{"compound": "SnGe2O6", "space_group": "#21", "method": "SCAN", "remark": "doubtful: it includes the strain energy of another functional's geometry", "formation energy [eV/atom]": -1.58}
{"compound": "NbW3S8", "space_group": "#187", "system": "(0001) in-plane biaxial strain of -1.2%", "method": "PBE+D3(BJ)", "energy relative to the unstrained cell [meV/atom]": 4.862, "mean in-plane stress, positive in tension [GPa]": -3.587}
{"compound": "GeTiO4", "space_group": "#149", "system": "(0001) in-plane biaxial strain of +0.5%", "method": "r2SCAN", "lattice constant a [Å]": 5.602, "lattice constant c [Å]": 9.404, "density [g/cm³]": 2.398, "mean distance to the nearest neighbour [Å]": 1.752, "shortest distance from Ge to its first shell of neighbours [Å]": 1.721, "longest distance from Ge to its first shell of neighbours [Å]": 1.740}
{"compound": "Cs2InBiCl6", "space_group": "P4/mmm", "system": "+1.5% shear strain between [110] and [001]", "method": "LDA", "remark": "doubtful", "density of states within about 0.2 eV of the Fermi level [states/eV per atom]": 0.164}
{"compound": "Mg2ZnO3", "space_group": "#164", "method": "r2SCAN", "volume [Å³/atom]": 9.4}
{"compound": "GaBP2", "space_group": "#160", "method": "PBEsol+D3", "volume [Å³/atom]": 15.7}
{"compound": "Na3Sb", "space_group": "#25", "system": "at a pressure of 1 GPa", "method": "LDA", "volume [Å³/atom]": 25.6, "measured": "Na3Sb (P63/mmc) at ambient pressure: volume = 29.48 Å³/atom (diffraction)"}
{"compound": "Li4NbZn3O8", "space_group": "#166", "method": "revPBE", "remark": "doubtful", "density of states within about 0.4 eV of the Fermi level [states/eV per atom]": 0.313}
{"compound": "Li6O2ClBr", "space_group": "#123", "system": "uniaxial strain ε = +1.2% along [001]", "method": "LDA", "volume [Å³/atom]": 11.5}
{"compound": "HgZn3S4", "space_group": "#6", "system": "at a pressure of 4.5 GPa", "method": "PET-MAD-S 1.6+D3(BJ) (machine-learned potential)", "volume [Å³/atom]": 19.6}
{"compound": "TaSiC2", "space_group": "P63mc", "system": "+3.6% biaxial strain in the (0001) plane", "method": "PBEsol", "remark": "doubtful", "energy relative to the unstrained cell [meV/atom]": 37.01}
{"compound": "Ti2V2Si3Ge", "space_group": "Pm", "system": "+2.4% uniaxial strain along [100]", "method": "MACE-MPA-0 (machine-learned potential)", "volume [Å³/atom]": 14.4}
{"compound": "SnSSe", "space_group": "#160", "system": "uniaxial strain ε = +1.6% along [1-100]", "method": "PBE0@PBE", "calculated band gap [eV]": 1.82, "measured": "SnSSe (alloy, P-3m1): band gap = 1.59 eV (nanostructure, diffuse reflectance)"}
{"compound": "YCd4PO4", "space_group": "P4/mmm", "system": "+0.8% biaxial strain in the (001) plane", "method": "LDA", "volume [Å³/atom]": 16.0}
{"compound": "zinc-blende ZnSe", "space_group": "#216", "method": "B3PW91", "calculated smallest direct gap [eV]": 2.595, "measured": "band gap = 2.7 eV (bulk)"}
{"compound": "Li2NbAsO6", "space_group": "#146", "system": "uniaxial strain ε = +3% along [0001]", "method": "PBE", "remark": "doubtful", "electron effective mass [m_e]": 1.06}